First-principles data

Task: estimate the HSE06 hybrid DFT result for Ag7Pb3 (C2/m) (at 2.5 GPa).
Answer: volume per atom 20.4 Å^3/atom

Q: What does r2SCAN-L give for In3P2Sb (I4/mmm) (at 1 GPa)?
A: The volume per atom is 23.3 Å^3/atom.

Q: What does SOGGA give for TiMoAs2 (Pmc21) (+2% [001] uniaxial strain)?
A: The volume per atom is 16.1 Å^3/atom.

Q: What does DFT (PBEsol) give for Ba4Cu2Au (P-1) (P-1 order)?
A: The volume per atom is 36.4 Å^3/atom.

Task: estimate the PET-MAD-S 1.6+D3(BJ) (machine-learned potential) result for Sn9Ge3Si8 (C2) (-1% uniaxial strain along [001]).
Answer: volume per atom 26.5 Å^3/atom

Task: estimate the HSE03 result for Pd7Sn3 (C2/m) ((001) in-plane biaxial strain of +2%).
Answer: volume per atom 16.8 Å^3/atom

Q: What does r2SCAN meta-GGA give for Ta4Ru2NiAl9 (P4mm) ((001) in-plane biaxial strain of -4.5%)?
A: The volume per atom is 14.7 Å^3/atom.

Q: What does MACE-MPA-0 (machine-learned potential) give for KBaTa2O6 (Fm-3m)?
A: The volume per atom is 13.6 Å^3/atom.

Task: estimate the PET-MAD-S 1.6 (machine-learned potential) result for CoZn6Pd (P4/mmm) (at 20 GPa).
Answer: volume per atom 11.6 Å^3/atom

Task: estimate the r2SCAN meta-GGA result for Li2MgSiS4 (I-4) ((001) in-plane biaxial strain of -1%).
Answer: volume per atom 20.0 Å^3/atom

Q: What does PET-OMat-S (machine-learned potential) give for hexagonal YSi2?
A: The volume per atom is 19.1 Å^3/atom.
In the lab, it shows a volume of 17.71 Å³/atom (diffraction).

Q: What does PET-OMat-S (machine-learned potential) give for Co5AlCu (I4mm)?
A: The volume per atom is 11.3 Å^3/atom.

Task: estimate the HSEsol result for Li6AsBi (P-6m2).
Answer: volume per atom 18.0 Å^3/atom

Task: estimate the PET-OMat-S (machine-learned potential) result for antiperovskite Co4N (at 12 GPa).
Answer: volume per atom 9.8 Å^3/atom

Q: What does r2SCAN meta-GGA give for YPd5Al4 (P4/mmm) (+0.75% [100] uniaxial strain)?
A: The volume per atom is 15.5 Å^3/atom.

Task: estimate the vdW-DF-cx result for Sn2Si5C (I-4) (+1.2% biaxial strain in the (001) plane).
Answer: volume per atom 20.5 Å^3/atom

Q: What does r2SCAN meta-GGA give for MnCuSn (Pnma)?
A: The volume per atom is 16.5 Å^3/atom.

Q: What does DFT (PBEsol) give for Sc2Pd2Sn (P4/mbm)?
A: The volume per atom is 18.5 Å^3/atom.

Q: What does PET-MAD-S 1.6+D3(BJ) (machine-learned potential) give for NaMg2InSe4 (Ama2)?
A: The volume per atom is 27.7 Å^3/atom.

Task: estimate the r2SCAN meta-GGA result for TaMoNiAl (F-43m).
Answer: volume per atom 14.7 Å^3/atom

Q: What does HSE06 hybrid DFT give for Ca2Sc3S6 (C2/m)?
A: The volume per atom is 21.4 Å^3/atom.

Task: estimate the DFT (PBEsol) result for USbBi (P4/nmm).
Answer: volume per atom 27.3 Å^3/atom

Task: estimate the HSE06 hybrid DFT result for TiCo3B2 (P6/mmm) (remark: doubtful).
Answer: volume per atom 9.6 Å^3/atom

Task: estimate the DFT (PBEsol) result for Zr2TaMoGe2 (Pmc21).
Answer: volume per atom 17.6 Å^3/atom